Calculated properties

monoclinic BaBi3Fe4O12 [Pm, No. 6] by r2SCAN+U => volume 14 Å³/atom
monoclinic distrontium silicide [P2_1/c, No. 14] by r²SCAN => volume 37 Å³/atom; vs observed: Sr2Si (Pnma): volume = 33.35 Å³/atom (diffraction)
triclinic Li4Ni3W2O11 [P1, No. 1] by r2SCAN+U => volume 10 Å³/atom
beta-thorium tetrachloride by r²SCAN => volume 28 Å³/atom; vs observed: volume = 26.88 Å³/atom (diffraction)
triclinic Fe2CrO3F3 [P-1, No. 2] by r2SCAN+U => volume 11 Å³/atom
tetragonal Cs2NaMnBr6 [I4/mmm, No. 139] by r2SCAN+U+rVV10 => volume 32 Å³/atom
monoclinic V2MoO6 [P2_1/c, No. 14] by r2SCAN+U => volume 10 Å³/atom
orthorhombic NbMoIr2 [Pmm2, No. 25] by r²SCAN => volume 15 Å³/atom
tetragonal TbPd3Au4 [P4_222, No. 93] by r²SCAN => volume 17 Å³/atom
tetragonal HgPd(CN)2 [I4/mmm, No. 139] by LDA => volume 15 Å³/atom
tetragonal CeB2C2 [P4/mbm, No. 127] by PBE => volume 11 Å³/atom; vs observed: volume = 11.19 Å³/atom (diffraction)
HfSiTe [P4/nmm] by r²SCAN => volume 23 Å³/atom; vs observed: volume = 21.84 Å³/atom (diffraction)
Ra2AcSbO6 [P63mc] by HSE06 => volume 19 Å³/atom
cubic antiperovskite Ca3GeO [Pm-3m], no spin by r²SCAN => volume 21 Å³/atom; vs observed: Ca3GeO (Pm-3m): volume = 21.14 Å³/atom (diffraction)
tetragonal Li4OI2 [P4/mmm, No. 123] by PBE => volume 19 Å³/atom
cubic ordered Sr0.75Ca0.25F2 [Pm-3m, No. 221] by PBE => volume 16 Å³/atom
Bi2Si2O7 [P21/c] by r²SCAN => volume 14 Å³/atom
LaMg2H7 [P41212] by r²SCAN => volume 10 Å³/atom
tetragonal CaCo2Ge2 [I4/mmm, No. 139] by r²SCAN => volume 16 Å³/atom
LiV4NS4 [R-3m] by LDA => volume 12 Å³/atom
cubic CsFeH3 [Pm-3m, No. 221] by r²SCAN => volume 14 Å³/atom
tetragonal LuCo2Be4 [P4_2/mnm, No. 136] by r²SCAN => volume 11 Å³/atom
cubic Fe2RhGe [F-43m, No. 216] by r²SCAN => volume 13 Å³/atom
orthorhombic BePO2F3 [I2_12_12_1, No. 24] by PBE => volume 17 Å³/atom
rhombohedral AuIrS2 [R-3m, No. 166] by vdW-DF3-opt2 => volume 19 Å³/atom
tetragonal LaPd2Ge2 [I4/mmm, No. 139] by r²SCAN => volume 20 Å³/atom
CaAs2O6 [P-31m] by PBEsol => volume 12 Å³/atom
tetragonal LiRuGe [P4/nmm, No. 129] by r²SCAN => volume 17 Å³/atom
trigonal rubidium lanthanum tantalate [P312, No. 149], non-spin-polarized by HSE06 => volume 23 Å³/atom
Sr3Fe2W2O12 [P-4] by r2SCAN+U => volume 13 Å³/atom
Mg2In2Pb [I4/mmm] by r²SCAN => volume 25 Å³/atom
double perovskite Ba2ScOsO6 by HSE06 => volume 13 Å³/atom